Calculated properties

At the HSE06 level, tetragonal GeLi2PbSe4 in I-42m shows a theoretical energy gap of 2.35 eV.

At the HSE06 level, cubic Cu3LiS4Ti in P-43m shows a theoretical energy gap of 2.60 eV. Experimentally, it has a band gap of 2.23 eV (powder, diffuse reflectance).

According to HISS, TlSiS3 in P-31m (+1% biaxial strain in the (0001) plane) has a theoretical energy gap of 1.09 eV.

At the HSE06 level, trigonal Cd4MgTe6Zn in P3m1 shows a theoretical energy gap of 1.73 eV.

According to HSE06, wurtzite ZnS in P63mc (+4.5% shear strain between [0001] and [11-20]) has a theoretical energy gap of 3.38 eV. When unstrained ZnS (2H, P63mc) is measured, the band gap is 3.91 eV (2 K, gap at Gamma).

At the SCAN+rVV10 level, tetragonal Be2SeTe in I-42d shows a theoretical energy gap of 2.50 eV.

At the HSE06 level, RbKNaP in P63mc shows a theoretical energy gap of 0.88 eV.

At the HSE06 level, rhombohedral perovskite KNbO3 (+1.5% strain along [1-100], no Poisson relaxation) shows a theoretical energy gap of 3.71 eV.

According to HISS, monoclinic La3Rb3S3SeTe2 in Cm has a theoretical energy gap of 2.90 eV.

At the PBEsol+D3(BJ) level, delafossite AgInO2 in R-3m (-1.6% biaxial strain in the (11-20) plane) shows a theoretical energy gap of 0.28 eV. When unstrained AgInO2 (α, delafossite, R-3m) is measured, the band gap is 1.9 eV.

According to HSE06, monoclinic As4Cd4CsK2Rb in C2/m (-1.2% [001] uniaxial strain) has a theoretical energy gap of 0.47 eV.

According to LDA, monoclinic PbSSeSn in P2/m (-1.5% [100] uniaxial strain) has a theoretical energy gap of 0.00 eV.